Simulation summary

SSe5Zr3 (No. 156) was studied in DFT (LDA), where its theoretical electronic band gap equals 0.3 eV.
Within DFT (LDA), clausthalite (lead selenide) (at a pressure of 4 GPa) (remark: doubtful: the gap is so narrow that the bands may be crossed or inverted) is found to have a theoretical electronic band gap of 0.1 eV. When PbSe (Fm-3m) at ambient pressure is measured, the band gap is 0.27 eV (powder, diffuse reflectance).
Within DFT (r2SCAN), NaSr2LaSe4 (P2/m) (-1.5% biaxial strain in the (001) plane) is found to have a theoretical electronic band gap of 1.8 eV.
Within hybrid DFT (HSE06), Cl4KO2RbRu (No. 119) is found to have a theoretical electronic band gap of 3.2 eV.
Within BEEF-vdW, ordered Ti1.5Zr1.5MoC4 (No. 156) is found to have a theoretical electronic band gap of 0.0 eV.
InNbNi2 (No. 225) was studied in hybrid DFT (HSE06), where its theoretical electronic band gap equals 0.0 eV.
Within hybrid DFT (HSE06), HfO10Ta2W (No. 75) (lattice parameters set to HfV2WO10 values) is found to have a theoretical electronic band gap of 3.2 eV.
gallium vanadate (No. 216) was studied in hybrid DFT (HSE06), where its theoretical electronic band gap equals 5.3 eV.
Within hybrid DFT (HSE06), TaNb2Mn3Co3Ga3 (Imm2) (remark: doubtful) is found to have a theoretical electronic band gap of 1.2 eV.
Within WC, In2PTe (No. 123) is found to have a theoretical electronic band gap of 0.0 eV.
Ag3Pd (No. 221) was studied in hybrid DFT (HSE06), where its theoretical electronic band gap equals 0.0 eV.
zirconium ditelluride (No. 166) (-1% isotropic strain within the (0001) plane) was studied in HSE06+D3(BJ), where its theoretical electronic band gap equals 0.0 eV.
Within DFT (LDA), Li7TaO6 (R3) (+2.4% biaxial strain in the (0001) plane, other dimensions held) is found to have a theoretical electronic band gap of 4.3 eV.
B3In2P2Sb3 (No. 44) was studied in r2SCAN+SOC, where its theoretical electronic band gap equals 0.0 eV.
antipolar orthorhombic zirconia was studied in HISS, where its theoretical electronic band gap equals 6.3 eV. In experiments on ZrO2 (phase not stated), the band gap is 5.6 eV (nominal reported gap).
Within hybrid DFT (HSE06), AsB2Sb (No. 160) (under uniaxial strain of -1.5% in the [1-100] direction) is found to have a theoretical electronic band gap of 1.1 eV.
Within HISS+SOC, ordered Mg0.2Hg0.8Se0.8Te0.2 (No. 119) (ε_biax = +3.6% in the (001) plane, all other strains zero) is found to have a theoretical electronic band gap of 0.3 eV.
Ga2AlN2P (P3m1) (+2% biaxial strain in the (11-20) plane, other dimensions held) was studied in mTASK, where its theoretical electronic band gap equals 0.0 eV.
ordered ReS1.25Se0.75 (No. 156) (lattice parameters set to W4S5Se3 values) was studied in rVV10, where its theoretical electronic band gap equals 0.0 eV.
Cd2SiO4 (C2/m) was studied in HISS+SOC, where its theoretical electronic band gap equals 3.5 eV.
GaIn2SeTe2 (No. 164) (+1.5% isotropic strain within the (11-20) plane) was studied in HSEsol, where its theoretical electronic band gap equals 0.0 eV.
Within DFT (LDA), Be3ZnSeTe3 (Pm) (+2% biaxial strain in the (100) plane, other dimensions held) is found to have a theoretical electronic band gap of 1.4 eV.
Within DFT (r2SCAN), CaO6SeZn2 (No. 148) (lattice parameters set to CaZn2TeO6 values) is found to have a theoretical electronic band gap of 2.3 eV.
Within ωB97X, AgLi2PS4 (No. 121) is found to have a theoretical electronic band gap of 7.9 eV.
F3KLi2 (No. 71) (+1.6% isotropic strain within the (010) plane) was studied in HISS, where its theoretical electronic band gap equals 10.5 eV.
AgBiPb (No. 12) was studied in hybrid DFT (HSE06), where its theoretical electronic band gap equals 0.0 eV.
MgSeTe2Zn2 (No. 44) was studied in r2SCAN+D3(BJ), where its theoretical electronic band gap equals 1.8 eV.
cubic Cl3CsYb (under uniaxial strain of +2.4% in the [110] direction, other dimensions fixed) was studied in hybrid DFT (HSE06), where its theoretical electronic band gap equals 3.1 eV.
AgInZr (No. 194) was studied in HSE12s, where its theoretical electronic band gap equals 0.0 eV.
BeCu2S4Si (No. 121) was studied in hybrid DFT (HSE06), where its theoretical electronic band gap equals 2.8 eV.
Within hybrid DFT (HSE06), PtWZr6 (No. 139) (at a pressure of 4.5 GPa) is found to have a theoretical electronic band gap of 0.0 eV.
ordered Ba0.25Sr0.75O (No. 221) (+1% isotropic strain within the (001) plane) was studied in mBJ, where its theoretical electronic band gap equals 4.0 eV.